Simulation summary

Crystal & Symmetry & System & Functional & Mean atomic volume [Å³ per atom] & observed \\
\hline
Ru2PtAgAl & #107 & - & MACE-MPA-0 (machine-learned potential) & 14.8 & - \\
LaAgV2O6 & #123 & - & DFT-PBE & 11.4 & - \\
germanium nitride & #159 & under 4 GPa & PET-MAD-S 1.6 (machine-learned potential) & 12.1 & - \\
Li2Co3NbO8 & #166 & - & DFT-PBEsol & 9.5 & - \\
Si2C3 & R3m & - & DFT-r2SCAN & 9.4 & - \\
ordered Si0.5Sn0.5 & #186 & - & DFT-r2SCAN & 27.2 & - \\
brownmillerite Sr2ScFeO5 & - & - & PBE+U & 14.7 & - \\
CsCl-type TiRu & - & uniaxially strained by -1.2% along [110] & PW91 & 14.5 & unstrained TiRu (Pm-3m): volume = 14.47 Å³/atom (diffraction) \\